Q: What does GGA-PBE give for HgZnSeTe (R3m)?
A: The density is 6.524 g/cm³, the mean distance to the nearest neighbour is 2.646 Å, the lattice constant a is 4.377 Å and the mean distance from the Hg site to its 4 nearest neighbours is 2.776 Å.

Task: estimate the GFN1-xTB (tight binding) result for WZ GaAs.
Answer: volume 24.1 Å³ per atom
Experimentally, GaAs (F-43m) has a volume of 22.59 Å³/atom (diffraction).

Q: What does r²SCAN+D3(BJ) give for GaN5O14 (#82) (+4.5% (001) biaxial strain, out-of-plane dimension fixed)?
A: The energy relative to the unstrained cell is 2.113 meV/atom and the mean in-plane stress, positive in tension is 1.250 GPa.

Q: What does MACE-MPA-0 (machine-learned potential) give for NiKCsF6 (#216)?
A: The bulk modulus is 25 GPa.